Computed values

| Compound | Symmetry | Functional | E_form [eV per atom] | measured |
|---|---|---|---|---|
| Pb2Mo2Sc3B8 | P-6m2 | r2SCAN | -0.57 | - |
| Pt4In | P4/m | r2SCAN | -0.33 | - |
| MgS | P4 | r2SCAN | -1.65 | MgS (Fm-3m): formation enthalpy -82 kcal/mol |
| Pd4P5S3 | P21 | r2SCAN | -0.43 | - |
| Bi4Hg4Pt5 | R-3m | r2SCAN | -0.15 | - |
| Mo4S35 | P-1 | r²SCAN+D4 | -0.27 | - |
| Sr8Cu4NO32As7 | Pm | r²SCAN+U | -2.02 | - |
| TaVO3 | R3c | r2SCAN | -2.57 | - |
| AgPt6Hf | P4/mmm | r2SCAN | -0.60 | - |
| BeZn2Si3As6 | Fdd2 | r2SCAN | -0.28 | - |
| Sc2O3 | R-3c | HSE06 | -3.70 | Sc2O3 (Ia-3): formation enthalpy -1908 kJ/mol (298 K, Kubaschewski thermochemical tables) |
| BaLaScOsSiO3 | Pbcm | r2SCAN | -2.49 | - |